First-principles data

Formula  Space group  System  measured  Method  Result
SiO<sub>2</sub>  #33  -  -  DFT-PBE  unit-cell edge length a 5.134 Å; lattice parameter b 7.114 Å; c 5.084 Å
AlH3  R-3c  Si substituting for Al, under -1.6% of biaxial strain in the (0001) plane, 1 in 16  -  DFT-PBE  unit-cell edge length a 4.419 Å; c 12.09 Å; average distance from the dopant site to its 6 nearest neighbors 1.619 Å; ΔV<sub>atom</sub>/V<sub>atom</sub> 1.707 %
ThO2  Fm-3m  F substituting for O, 1 in 16  -  DFT (r2SCAN)  unit-cell edge length a 5.614 Å; average distance from the dopant site to its 4 nearest neighbors 2.503 Å; ΔV<sub>atom</sub>/V<sub>atom</sub> 0.671 %
SmMn2Si2  I4/mmm, no. 139  under -3% of biaxial strain in the (001) plane (on the ordered crystal's own axes)  unstrained SmMn2Si2 (ThCr2Si2 type, I4/mmm): a = 3.99, c = 10.509 Å (polycrystal, X-ray diffraction)  DFT-PBEsol  unit-cell edge length a 3.762 Å; c 10.70 Å
ordered Mg<sub>0.5</sub>Cd<sub>0.25</sub>Zn<sub>0.25</sub>O  #156  -  -  DFT-PBEsol  unit-cell edge length a 3.323 Å; c 10.75 Å
CuAs<sub>2</sub>  #58  -  CuAs2 (paxite, P21/c): density 5.97 g/cm³ (calculated from X-ray cell)  DFT-PBE  unit-cell edge length a 4.743 Å; lattice parameter b 6.047 Å; c 3.855 Å; ρ 6.410 g/cm³; average distance from each atom to its closest neighbor 2.469 Å; minimum nearest-neighbour distance 2.469 Å
Zn<sub>2</sub>NiPt  #47  -  -  DFT-PBEsol  unit-cell edge length a 2.777 Å; lattice parameter b 3.353 Å; c 5.489 Å; ρ 12.49 g/cm³; average distance from each atom to its closest neighbor 2.550 Å; minimum nearest-neighbour distance 2.526 Å
NbTa<sub>2</sub>C<sub>3</sub>  #12  P substitutional on C (PC) (site 2 of 2), 1/15 substitution  -  DFT-PBEsol  unit-cell edge length a 5.495 Å; lattice parameter b 9.522 Å; c 3.172 Å; average distance from the dopant site to its 6 nearest neighbors 2.415 Å; ΔV<sub>atom</sub>/V<sub>atom</sub> 2.995 %
beta-tin Si  #141  substitutional Ga atom (GaSi), 1/32 substitution  -  DFT-PBEsol  unit-cell edge length a 4.785 Å; c 2.659 Å; ΔV<sub>atom</sub>/V<sub>atom</sub> 0.848 %
ordered Ta<sub>0.5</sub>Nb<sub>0.5</sub>C  #123  -  -  DFT-PBEsol  unit-cell edge length a 3.143 Å; c 4.447 Å
ordered Sc<sub>0.5</sub>In<sub>0.5</sub>N  #123  -  -  DFT-PBEsol  unit-cell edge length a 3.220 Å; c 4.607 Å
YCl  -  freestanding sheet  -  DFT (r2SCAN)  unit-cell edge length a 3.751 Å; average distance from each atom to its closest neighbor 2.772 Å; z<sub>max</sub> − z<sub>min</sub> of the atomic positions 6.316 Å; mean Cl–neighbor distance (3 nearest neighbors) 2.772 Å
LiSbS<sub>2</sub>  #15  +0.5% biaxial strain in the (100) plane, {112} in the parent tetragonal cell  LiSbS2 (C2/c): a = 8.021, b = 7.924, c = 6.699 Å (293 K, powder X-ray diffraction, on the paper's own axes)  DFT-PBEsol  unit-cell edge length a 7.589 Å; lattice parameter b 7.634 Å; c 6.645 Å
AlBN2  Cm  O substituting for N (site 5 of 6), 1 in 18  -  rev-vdW-DF2  unit-cell edge length a 11.38 Å; lattice parameter b 2.736 Å; c 7.760 Å; average nearest-neighbor distance at the doped site 1.371 Å; ΔV<sub>atom</sub>/V<sub>atom</sub> 2.661 %
Al<sub>4</sub>CuRu  #166  -  -  DFT-PBEsol  unit-cell edge length a 4.083 Å; c 20.28 Å; ρ 4.636 g/cm³; average distance from each atom to its closest neighbor 2.502 Å; minimum nearest-neighbour distance 2.499 Å
Ga<sub>4</sub>Sb<sub>3</sub>Bi  #115  Zn substitutional on Ga (ZnGa) (next to 2 Bi and 2 Sb), 1/16 substitution  -  DFT-PBE  unit-cell edge length a 4.457 Å; c 12.40 Å; average distance from the dopant site to its 4 nearest neighbors 2.701 Å; ΔV<sub>atom</sub>/V<sub>atom</sub> -0.388 %
ordered Zr<sub>0.5</sub>Ti<sub>0.5</sub>GeO<sub>4</sub>  #71  Al substitutional on Ge (AlGe), 1/6 substitution  -  DFT-PBE  unit-cell edge length a 6.013 Å; lattice parameter b 6.529 Å; c 6.634 Å; average distance from the dopant site to its 6 nearest neighbors 1.956 Å; ΔV<sub>atom</sub>/V<sub>atom</sub> -0.208 %
WMoS3Se  Cm  -  -  PBE+D3(BJ)  unit-cell edge length a 12.37 Å; lattice parameter b 3.186 Å; c 5.516 Å
AlSc<sub>2</sub>YN<sub>4</sub>  #10  Zr substitutional on Y (ZrY), 1/4 substitution  -  DFT-PBEsol  unit-cell edge length a 5.477 Å; lattice parameter b 3.164 Å; c 5.507 Å; average distance from the dopant site to its 6 nearest neighbors 2.213 Å; ΔV<sub>atom</sub>/V<sub>atom</sub> -1.671 %
orthorhombic SrH<sub>2</sub>  -  Ca substitutional on Sr (CaSr), 1/8 substitution  -  DFT-PBEsol  unit-cell edge length a 6.193 Å; lattice parameter b 3.785 Å; c 7.133 Å; average distance from the dopant site to its 9 nearest neighbors 2.479 Å; ΔV<sub>atom</sub>/V<sub>atom</sub> -2.523 %
RuNiSi4  P4/mmm  Mn substituting for Ru, 1 in 4  -  DFT-PBE  unit-cell edge length a 3.888 Å; c 5.592 Å; average distance from the dopant site to its 8 nearest neighbors 2.381 Å; ΔV<sub>atom</sub>/V<sub>atom</sub> -1.325 %
Na2MgC2O6  R-3  Cl substituting for O, 1 in 24  -  DFT (r2SCAN)  unit-cell edge length a 5.036 Å; c 16.80 Å; average nearest-neighbor distance at the doped site 2.423 Å; ΔV<sub>atom</sub>/V<sub>atom</sub> 6.867 %
Ag  -  -  a = 4.086 Å (fcc, 298 K), density 10.51 g/cm³ (hammered)  DFT-PBEsol  unit-cell edge length a 4.051 Å; ρ 10.78 g/cm³; average distance from each atom to its closest neighbor 2.865 Å; mean Ag–neighbor distance (12 nearest neighbors) 2.865 Å
B<sub>3</sub>N<sub>2</sub>P  #155  -  -  PBE+D3(BJ)  unit-cell edge length a 4.435 Å; c 26.26 Å